DFT results

formula & space group & system & theory & remark & result & expt. \\
\hline
AsSeF & P6$_{3}$mc & - & BLYP & doubtful: it relaxed to a cell whose proportions differ from the given one's by over 8% & lowest optical phonon frequency at Γ (imaginary shown as negative) -32.66 cm^-1; mean electronic dielectric constant ε$_{∞}$ 6.818; static refractive index n(0) averaged over directions 2.611 & - \\
InBi & P4/nmm & -2.4% (100) biaxial strain & r2SCAN+D3(BJ) & - & theoretical bandgap 0.00 eV & - \\
Ir$_{2}$Pd$_{2}$CoNi$_{3}$Si$_{4}$ & Amm2 & - & r²SCAN & - & V/N 12.3 Å³ per atom & - \\
Zr4Ru8SnGe3 & Pm-3m & - & PET-OMat-S (machine-learned potential) & - & formation energy per atom -0.58 eV atom⁻¹ & - \\
LiLaPd & P$\bar{6}$2m & - & LAK & - & electronic DOS in a window of about ±0.2 eV centered on the Fermi energy 0.529 states/eV per atom & - \\
Hg$_{2}$ZnTe$_{3}$ & Immm & - & HSE06 & - & electronic DOS in a window of about ±0.2 eV centered on the Fermi energy 0.458 states/eV per atom & - \\
FeCo$_{2}$InN & P4/mmm & - & OFR2 & - & net magnetization 0.79 Bohr magnetons per atom & - \\
RhSn$_{2}$ & Fm$\bar{3}$m & - & HSE06 & - & electronic DOS in a window of about ±0.2 eV centered on the Fermi energy 0.296 states/eV per atom; mean Fermi speed 10.88 10⁵ m/s & - \\
TiV$_{2}$Mo & Immm & at the lattice parameters of TiV$_{2}$Cr & HSE06 & - & theoretical bandgap 0.00 eV & - \\
PbCd$_{2}$HgSe$_{4}$ & Aem2 & - & r²SCAN & - & harmonic average of the effective mass of holes over crystal directions 0.845 m_0; total energy with respect to the I$\bar{4}$2m-ordered phase 0.584 meV/atom & - \\
Ru3Ni7 & C2/m & - & PBEsol & - & electronic DOS in a window of about ±0.2 eV centered on the Fermi energy 1.696 states/eV per atom; electron spin polarization in an energy window around E$_{F}$ -2.60 %; maximum atom-resolved spin moment 0.313 μB & - \\
CeCuPb & P6$_{3}$/mmc & - & SevenNet-0 (machine-learned potential) & without LO-TO splitting & maximum zone-center phonon frequency (no LO-TO splitting) 152 cm^-1 & - \\
KSnAs & P6$_{3}$mc & - & LDA & - & V/N 29.4 Å³ per atom & volume 31.13 Å³/atom (diffraction) \\
Al2SSe2 & Immm & - & r²SCAN & doubtful & harmonic average of the effective mass of holes over crystal directions 0.501 m_0 & - \\
Heusler Co$_{2}$FeIn & - & - & HSEsol & - & theoretical bandgap 0.00 eV & - \\
K$_{5}$PtAuO$_{2}$ & P4/mmm & - & AM05 & - & Voigt–Reuss–Hill shear modulus 13.55 GPa; modulus of elasticity (Hill average) 35.21 GPa; C$_{11}$ 57.34 GPa; C$_{12}$ 8.61 GPa; C$_{13}$ 12.73 GPa; C$_{33}$ 86.73 GPa & - \\
HfZr$_{2}$SnTe$_{8}$ & P2/m & - & r2SCAN+D3(BJ) & - & bulk modulus 27 GPa & - \\
LiVPtZn & F-43m & - & PBEsol & - & V/N 13.1 Å³ per atom & - \\
PtInSi & P4/nmm & - & vdW-DF2 & - & electronic DOS in a window of about ±0.2 eV centered on the Fermi energy 0.330 states/eV per atom & - \\
hcp Al & - & - & r²SCAN & - & electronic DOS in a window of about ±0.2 eV centered on the Fermi energy 0.389 states/eV per atom; mean Fermi speed 15.03 10⁵ m/s & - \\
In$_{4}$Sn$_{4}$BiSb$_{3}$ & Pm & - & HSE06 & - & theoretical bandgap 0.00 eV & - \\
Pb2ZnOsO6 & I4/m & - & OFR2 & - & net magnetization 0.19 Bohr magnetons per atom & - \\
Fe$_{3}$Co$_{4}$Si & I4/mmm & - & PET-OMat-S (machine-learned potential) & - & C$_{44}$ 131.6 GPa; ν$_{VRH}$ 0.306; longitudinal wave speed c$_{L}$ in a polycrystal 6.025 km s⁻¹; isotropic aggregate V$_{S}$ 3.186 km s⁻¹; elastic-constant Debye temperature T$_{D}$ 472.4 K & - \\
SnGeS3 & P-31m & on the lattice of SnGeSe3 & r²SCAN & - & electronic DOS in a window of about ±0.2 eV centered on the Fermi energy 0.558 states/eV per atom & - \\